Q: What does WC give for ordered SnHgS0.5Se0.5Te in R3m (remark: doubtful: it includes the strain energy of another functional's geometry)?
A: The formation energy is -0.31 eV per atom.

Q: What does DFT-r2SCAN give for Co2NiCu in P2_1/m ([100] axis strained uniaxially by -3%)?
A: The net spin moment is 1.07 μB per atom.

Q: What does DD-RSH-CAM give for C10H5FN2 in P-1?
A: The theoretical bandgap energy is 4.51 eV.

Q: What does r2SCAN-L give for Sr2WTiO6 in C2/m ([100] axis strained uniaxially by -1.6%)?
A: The theoretical bandgap energy is 0.00 eV.

Task: estimate the HSE06+D3(BJ) result for C22H24S4 in P-1 (remark: doubtful: the cell isn't fully relaxed).
Answer: mean atomic volume 9.9 Å³ per atom
In experiments on C22H24S4 (P-1), the volume is 10.50 Å³/atom (293 K, diffraction).

Q: What does optB86b-vdW give for K2InBiBr6 in R3 (remark: doubtful: it includes the strain energy of another functional's geometry)?
A: The formation energy is -1.39 eV per atom.

Q: What does DFT-PBEsol give for ordered Hf3Al0.5Ga0.5 in P-6m2?
A: The mean atomic volume is 19.5 Å³ per atom.

Q: What does DFT (LDA) give for CuSeF in C2/m (remark: doubtful: it includes the strain energy of another functional's geometry)?
A: The formation energy is -0.67 eV per atom.

Q: What does DFT-r2SCAN give for FeCo3Al2 in P4/mmm ([001] axis strained uniaxially by -0.5%) (remark: doubtful)?
A: The theoretical bandgap energy is 0.00 eV.

Q: What does DFT-r2SCAN give for Al5SiTe4 in I4/m?
A: The formation energy is -0.13 eV per atom.

Q: What does rev-vdW-DF2 give for Sb2O3 in P2_1/m?
A: The mean atomic volume is 17.5 Å³ per atom.
Measurements on Sb2O3 (Fd-3m) find a volume of 17.17 Å³/atom (diffraction).

Task: estimate the DFT-r2SCAN result for Cu2ZnSnS2Se2 in P1 (ordered, space group P1, 67% unlike pairs).
Answer: mean atomic volume 21.4 Å³ per atom

Task: estimate the DD-RSH-CAM result for ordered Cd2Sn0.5Si0.5O4 in P2/m.
Answer: theoretical smallest direct gap 3.080 eV

Task: estimate the DFT-PBEsol result for In2WO6 in C2/m (on the lattice of Bi2WO6) (remark: doubtful).
Answer: directionally averaged hole effective mass (harmonic mean) 2.814 m0

Task: estimate the DFT (LDA) result for C6H2B2Cl2Se4 in P-1 (biaxially strained by -1% in the (001) plane).
Answer: theoretical smallest direct gap 2.989 eV

Task: estimate the DFT-r2SCAN result for Ba3Mg2Cu2Bi4 in P-3m1 (biaxially strained by -1% in the (0001) plane).
Answer: mean atomic volume 31.8 Å³ per atom

Q: What does MGGAC give for Pd5Al2 in C2/c?
A: The DOS within ~0.4 eV of EF is 0.364 states/eV per atom.

Q: What does HSE06+D3(BJ) give for AsSe in C2/c (under 3 GPa pressure)?
A: The theoretical bandgap energy is 1.34 eV.
Measurements on AsSe (amorphous) at ambient pressure find an optical gap of 1.55 eV (298 K, photon energy where absorption coefficient is about 8 cm-1, optical transmission).

Task: estimate the DFT-r2SCAN result for TiTaGe in I4/mmm.
Answer: DOS within ~0.2 eV of EF 0.516 states/eV per atom

Task: estimate the DFT (LDA) result for PuGe3 in Pm-3m (remark: not the ground state).
Answer: DOS within ~0.2 eV of EF 1.656 states/eV per atom, Fermi-surface average of vF 2.083 10⁵ m/s, spin polarisation near the Fermi level 60.35 % and maximum site-projected spin moment 4.423 Bohr magnetons

Q: What does PET-OMAD-S (machine-learned potential) give for Ta3N5 in Cmcm?
A: The mean atomic volume is 12.7 Å³ per atom.
Measurements on it find a volume of 12.73 Å³/atom (diffraction).

Task: estimate the PET-OMat-S (machine-learned potential) result for LuCrO4 in C2/c.
Answer: mean atomic volume 11.5 Å³ per atom
In the lab, LuCrO4 (I41/amd) shows a volume of 12.71 Å³/atom (diffraction).

Task: estimate the PET-OMat-S (machine-learned potential) result for ScMn2 in Fd-3m (remark: without LO-TO splitting).
Answer: maximum zone-center phonon frequency (no LO-TO splitting) 295 cm-1

Q: What does r2SCAN+D4 give for C6H10O6 in C2 (under 6 GPa pressure) (remark: doubtful)?
A: The average electron effective mass is 5.30 m0.